C6Al2Cl10N2S4 (P-1)
functional: HSE06+D3(BJ)
V/N: 21.7 Å³/atom
experiment: volume 22.63 Å³/atom (293 K, diffraction)

CrHgO2 (R-3m), spins up-up-down-down
functional: PBEsol
average distance from each atom to its closest neighbor: 2.116 Å

U3O8 (Cmmm)
functional: WC
remark: doubtful
density of electronic states g(E) within roughly 0.4 eV on either side of the Fermi level: 0.824 states/eV per atom
spin polarisation near the Fermi level: 70.94 %

Pb3SnS4 (C2/c), -1% uniaxial strain along [001]
functional: r²SCAN
strain energy E_s: 0.561 meV per atom
uniaxial stress σ (positive in tension): -0.657 GPa

Sb2Te3 (I41md)
functional: r²SCAN
remark: doubtful: it relaxed to a cell whose proportions differ from the given one's by over 8%
strong-absorption onset (α = 10 μm⁻¹): 1.354 eV
spectral reflectance at 589 nm: 44.02 %
refractive index at a wavelength of 589 nm: 3.782
Im(ñ) at 589 nm: 2.038
refractive index at a wavelength of 193 nm: 1.184
Im(ñ) at 193 nm: 1.669
experiment: Sb2Te3 (trigonal, R-3m): refractive index 9

TiSiC2 (P63mc), +3.6% shear strain between [0001] and [11-20]
functional: LDA
strain energy E_s: 2.596 meV per atom
shearing stress: 2.003 GPa

Ca3Ag2Sn2As4 (P-3m1)
functional: LDA
density of electronic states g(E) within roughly 0.4 eV on either side of the Fermi level: 0.142 states/eV per atom

BaPbAl4O8 (Pm)
functional: PBEsol
electron band mass: 0.53 m₀

Hf4ZrSnN8 (Amm2), +2.4% uniaxial strain along [010]
functional: SevenNet-l3i5 (machine-learned potential)
strain energy E_s: 9.119 meV per atom
uniaxial stress σ (positive in tension): 9.854 GPa

SrO2 (Pnma), -1.6% biaxial strain in the (001) plane
functional: PBEsol
calculated minimum direct band gap: 2.934 eV

Ga2Al8P4Sb5As (C2), +2% biaxial strain in the (001) plane
functional: HSE06
calculated band gap: 1.28 eV

ordered ZnSe0.8Te0.2 (I4/mmm)
functional: MACE-MPA-0 (machine-learned potential)
G_VRH: 33.06 GPa
polycrystalline Young's modulus (Hill): 84.48 GPa
elastic constant C11: 108.1 GPa
elastic constant C12: 41.06 GPa
elastic constant C13: 41.71 GPa
elastic constant C33: 105.0 GPa

NdCuGa3 (I4mm)
functional: rMS-RPBEl
V/N: 18.7 Å³/atom
experiment: volume 18.39 Å³/atom (293 K, diffraction)

CrS (P63/mmc)
functional: r²SCAN
remark: not the ground state
total magnetic moment per atom: 1.99 μB per atom

Rb2NaTa3O9 (P-3m1)
functional: HSE06
calculated minimum direct band gap: 3.707 eV

SnGe11 (C222), -1% biaxial strain in the (010) plane
functional: PET-OMat-S (machine-learned potential)
strain energy E_s: 1.561 meV per atom
mean in-plane normal stress in the tension-positive convention: -1.004 GPa